DFT results

Compound; Space group; System; Functional; Remark; Result; experiment
trigonal barium zinc fluoride BaZn2F6; P-31m, trigonal; -; DFT (r2SCAN); -; mean atomic volume 15.4 Å³ per atom; -
cubic Y-Sc-Ni compound YScNi2; Fm-3m, cubic; (110) slab, ISPIN = 1; DFT (PBE); -; specific surface energy 1.11 J m-2; -
InAlCl4; I41/a; -; hybrid DFT (HSE06); -; theoretical VBM–CBM gap 4.80 eV; -
CdGa2SeS3; P2; -; HSE06+D3; -; mean atomic volume 22.5 Å³ per atom; -
Ga-doped Ge with a doping level of 10^20.01 cm⁻³ and a growth temperature of 840 °C; -; -; VASP (PBEsol with hybrid band edges); in holes, at the solubility limit; log10 of the doping limit per cubic centimeter 20.62; -
tetragonal Pb2CsBr5; -; -; r2SCAN+rVV10; -; "density 5.87 g cm⁻³; formation energy ΔE_cp relative to the most competing phases -17 meV per atom; E_coh per atom 3.14 eV/atom"; -
ThTiSb; I4/mmm; -; r2SCAN+rVV10; -; mean atomic volume 25.4 Å³ per atom; -
NV⁻ centre (side: C, back: C) in (+2, +2, 0)%-strained 3C-SiC; -; -; VASP (PBE); -; "axial ZFS parameter 1887 MHz; rhombic fine-structure parameter E 815 MHz; Fermi contact interaction for carbon-13 at C1 55.1 MHz"; -
monoclinic zirconium molybdenum ruthenium phosphide ZrMoRu2P2; P2_1/m, monoclinic; -; DFT (r2SCAN); -; heat of formation -0.90 eV/atom; -
hexagonal cesium scandium oxide CsScO2; P6_3/mmc, hexagonal; -; r2SCAN+rVV10; -; formation energy ΔE_cp relative to the most competing phases 77 meV per atom; -
monoclinic rubidium scandium indium oxide Rb2ScInO4; P2/m, monoclinic; -; DFT (r2SCAN); -; heat of formation -2.31 eV/atom; -
double perovskite Cs2NaScBr6; Fm-3m; -; DFT (r2SCAN); -; net spin moment 0.00 μB/atom; -
hexagonal cesium vanadium tin antimonide CsV3SnSb4; P6/mmm, hexagonal; -; r2SCAN+rVV10; -; heat of formation -0.34 eV/atom; -
HfO2: monoclinic HfO2 with 1 O and 3 H added, in charge state −1, structure 1bb96a; -; -; our DFT code (PBEsol); -; E − E_start -2.36 eV; -
hexagonal titanium monosulfide; P-6m2, hexagonal; -; DFT (r2SCAN); -; mean atomic volume 14.8 Å³ per atom; TiS (R-3m): volume 14.86 Å³/atom (diffraction)
hexagonal AsTeI; P6_3mc, hexagonal; -; vdW-DF3-opt2; -; mean atomic volume 31.5 Å³ per atom; -